DFT results

Compound & Space group & System & Method & Result & expt. \\
\hline
rhombohedral lanthanum aluminum oxide & - & - & PBE & atomic volume 11 Å³ per atom & volume 10.85 Å³/atom (diffraction) \\
AgHgAsS$_{3}$ & #9 & -1.6% biaxial strain parallel to (010) & PBE & strain energy 2.146 meV atom⁻¹; average in-plane normal stress (+ tensile, − compressive) -0.873 GPa & - \\
InGa$_{2}$P$_{3}$ & #8 & [100] axis strained uniaxially by +1.5% & GFN1-xTB (tight binding) & atomic volume 24 Å³ per atom & - \\
yttrium orthoniobate & #65 & - & SevenNet-0 (machine-learned potential) & atomic volume 14 Å³ per atom & YNbO4 (C2/c): volume 12.22 Å³/atom (diffraction) \\
KAuF4 & I4/mcm & - & HSE06@PBE & calculated direct gap E$_{g}$,dir 4.452 eV & - \\
ordered W$_{0.25}$Mo$_{0.75}$Se$_{0.5}$Te$_{1.5}$ & #156 & [0001] axis strained uniaxially by -1.5% & rVV10 & strain energy 0.941 meV atom⁻¹; axial stress under uniaxial loading (tensile positive) -0.819 GPa & - \\
ordered InP$_{0.8}$Sb$_{0.2}$ & #119 & [100] axis strained uniaxially by +2% & GFN1-xTB (tight binding) & strain energy 2.066 meV atom⁻¹; axial stress under uniaxial loading (tensile positive) 1.199 GPa & - \\
strontium aluminum tantalate & #123 & in the Ba$_{2}$AlTaO$_{6}$ lattice & PBEsol & isotropic shear modulus μ (Hill approximation) 99.59 GPa; Hill-averaged Young's modulus 241.2 GPa; elastic tensor component C$_{11}$ 298.9 GPa; elastic tensor component C$_{12}$ 74.46 GPa; elastic tensor component C$_{13}$ 76.60 GPa & - \\
K2PdPbO4 & I-4m2 & - & PBE & formation energy from the elements -0.9 eV/atom & - \\
As$_{4}$OSe$_{4}$Te & #8 & - & PBE+D3(BJ) & formation energy from the elements -0.2 eV/atom & - \\
ordered Hf$_{0.6}$Zr$_{0.4}$N & #166 & -0.5% biaxial strain parallel to (0001) & PBE & (0001) out-of-plane strain 0.434 % & - \\
W$_{4}$Pt$_{3}$ & #42 & in the W$_{4}$Ag$_{3}$ lattice & vdW-DF-cx & electronic DOS in a window of about ±0.2 eV centered on the Fermi energy 0.783 states/eV per atom & - \\
antiferrodistortive strontium titanium oxide & - & [001] axis strained uniaxially by -1% & PET-OMat-S (machine-learned potential) & strain energy 1.004 meV atom⁻¹; axial stress under uniaxial loading (tensile positive) -2.575 GPa & - \\
calcite lutetium orthoborate & - & - & PBEsol & electron effective mass m* 0.47 m₀ & - \\
wurtzite CdSe & P63mc & - & PBE & bulk elastic modulus 45 GPa & bulk modulus 53 GPa \\
Sn2GeSiO8 & Cmm2 & +1.5% biaxial strain in the (010) plane & PBE & lowest Γ-point phonon frequency excluding acoustic modes (imaginary reported as negative) 139.9 cm^-1 & - \\
In$_{5}$AlAs$_{6}$ & #156 & -0.75% biaxial strain parallel to (0001) & PET-MAD-S 1.6+D3(BJ) (machine-learned potential) & strain energy 1.212 meV atom⁻¹; average in-plane normal stress (+ tensile, − compressive) -0.949 GPa & - \\
ordered In$_{0.5}$Ga$_{0.5}$Se$_{0.5}$Te$_{0.5}$ & #164 & -1% biaxial strain parallel to (0001) & MACE-MPA-0+D3(BJ) (machine-learned potential) & atomic volume 29 Å³ per atom & - \\
BiSbS$_{3}$ & #5 & - & PBE & mass density 4.914 g/cm3; average nearest-neighbor distance ⟨d$_{NN}$⟩ 2.538 Å; a-axis lattice constant 10.38 Å; lattice parameter b 8.229 Å; unit-cell parameter c 6.973 Å; interaxial angle β in the conventional cell 104.3 deg & - \\
In$_{2}$Al$_{3}$BN$_{6}$ & #8 & - & PBE0@PBE & calculated direct gap E$_{g}$,dir 3.367 eV & - \\
InAlSeTe & P3m1 & +1.6% biaxial strain in the (0001) plane & rev-vdW-DF2 & (0001) out-of-plane strain -0.986 % & - \\
ZnPbI4 & #156 & lattice fixed to that of PbCdI4 & PBEsol+D3 & calculated E$_{g}$ 1.5 eV & - \\
orthorhombic magnesium silicon nitride & #33 & - & WC & electron effective mass m* 0.35 m₀ & - \\
elemental iron & #139 & -0.5% biaxial strain parallel to (001) & r²SCAN & atomic volume 11 Å³ per atom & unstrained Fe (Im-3m): volume 11.78 Å³/atom (diffraction) \\